## In2Ga5As5Sb2 (R3m)
PBEsol results
volume: 26 Å³ per atom

## Pd3Cu3Au2 (Cmmm), -1% biaxial strain in the (001) plane
PBEsol results
volume: 14 Å³ per atom

## YPd2Sb (P6_3/mmc)
PET-OMat-S (machine-learned potential) results
volume: 21 Å³ per atom

## B2 TiRu, uniaxially strained by -0.75% along [111]
LDA results
volume: 14 Å³ per atom
measured: unstrained TiRu (Pm-3m): volume = 14.47 Å³/atom (diffraction)

## NbMo2PtTe8 (P2/m)
r²SCAN+rVV10 results
volume: 27 Å³ per atom

## Cu3AgZn2Si2Te8 (C2), ε_biax = +1% in the (010) plane
r2SCAN results
volume: 28 Å³ per atom

## Na2ZnSnSe4 (I-42m), pressurized to 1 GPa
MACE-MPA-0 (machine-learned potential) results
volume: 24 Å³ per atom

## CoNi3Si4 (Pmc2_1), ε_biax = -3% in the (001) plane
r2SCAN results
volume: 11 Å³ per atom

## LuRu2BP (Cmcm)
HISS results
volume: 14 Å³ per atom

## Ti12FeCo3 (C2/m)
EAM (force field) results
volume: 16 Å³ per atom

## LaYFe2CSi2 (Cm), -2.4% uniaxial strain along [010]
r2SCAN results
volume: 16 Å³ per atom

## Sr2HgSn (P4/mmm), ordering with P4/mmm symmetry, 33% of pairs unlike
PET-OMAD-S (machine-learned potential) results
volume: 31 Å³ per atom

## Sn2SSe3 (P-1)
rev-vdW-DF2 results
volume: 26 Å³ per atom

## Sc9Al3N2 (P-3m1), +1.5% biaxial strain in the (0001) plane
r2SCAN results
volume: 19 Å³ per atom

## CmS2 (Fm-3m)
PBEsol+U results
volume: 23 Å³ per atom

## LiSmPd2P2 (P-3m1)
CHGNet 0.3.0 (machine-learned potential) results
volume: 17 Å³ per atom